Calculated properties

HSE06 run on orthorhombic Cs2BeGeTe4 (Fddd, #70) finished: theoretical band gap = 1.7 eV
r²SCAN+rVV10 run on hexagonal SiP (P-62c, #190) finished: volume = 21 Å³/atom; vs observed: SiP (Cmc21): volume = 20.64 Å³/atom (293 K, diffraction)
perturbation theory (r²SCAN) run on monoclinic Se2S (C2, #5), temperature: 600, bands: hse06, carriers: holes, doping: 19 finished: electronic permittivity, as AMSET was given it = 8.2
r2SCAN run on orthorhombic YSb3Se6 (Pmn21, #31) finished: bulk modulus = 24 GPa
r²SCAN+rVV10 run on orthorhombic CdIn3AsSe4 (C2221, #20) finished: density = 5.50 g/cm³, energy above competing phases = 8 meV/atom, cohesive energy = 3.20 eV/atom
r2SCAN run on tetragonal RbHgZnF6 (P42/mmc, #131) finished: volume = 16 Å³/atom
r2SCAN run on monoclinic RbFe3Te3 (P21/m, #11) finished: volume = 26 Å³/atom
phonons alone in r²SCAN, at 300 K run on orthorhombic LaNi2CuZn2 (Cmmm, #65) finished: mean free path of electrons at 300 K in r2SCAN = 7.2 nm
r²SCAN with independent particles and HSE06's gap, at 589 nm run on orthorhombic YSiHBrF3 (Cmcm, #63) finished: birefringence at 589 nm, if that lies below the direct gap = 0.330, refractive index at 589 nm, if that lies below the direct gap = 1.71
HSE06 with spin-orbit coupling where it matters, at 300 K run on orthorhombic CaGa2N2 (Pnnm, #58) finished: density-of-states mass of the holes in HSE06 = 0.80 mₑ
r2SCAN run on orthorhombic Ta8MoGa2Ge(101) surface (Cccm, #66) finished: work function = 4.0 eV
DD-r²SCANH with spin-orbit coupling run on orthorhombic Hf(CN2)2 (Pnnm, #58) finished: excess of the least direct gap over the band gap by DD-r2SCANH = 0.11 eV
r²SCAN+rVV10 run on rhombohedral Ag4Pd4Au2Po4Te7 (R-3m, #166) finished: bulk modulus = 78 GPa
HSE06 run on monoclinic BiSbSeS3 (C2/m, #12) finished: theoretical band gap = 1.5 eV
r²SCAN+U run on CsTlNi2Mo3O12 (P213) finished: density = 5.07 g/cm³, energy above competing phases = 2 meV/atom
r²SCAN+rVV10 run on triclinic OsW2Te4 (P1, #1) finished: lattice thermal conductivity in its best direction at 300 K by the Boltzmann equation in r2SCAN = 5.90 W/(m K)